Simulation summary

In the lab, Zr2Ga (I4/mcm) shows a formation enthalpy of -160.2 kJ/mol (powder, high-temperature direct synthesis calorimetry). According to HSE06 hybrid DFT, Zr2Ga (I4/mcm) has an enthalpy of formation of -0.52 eV per atom. According to vdW-DF-cx, Ti2CoP (Amm2) has an enthalpy of formation of -0.89 eV per atom. At the r²SCAN+D4 level, In₄AsP₃ (Cm) shows an enthalpy of formation of -0.36 eV per atom. According to AM05, NbAlC (P4/nmm) (remark: doubtful: it includes the strain energy of another functional's geometry) has an enthalpy of formation of -0.26 eV per atom.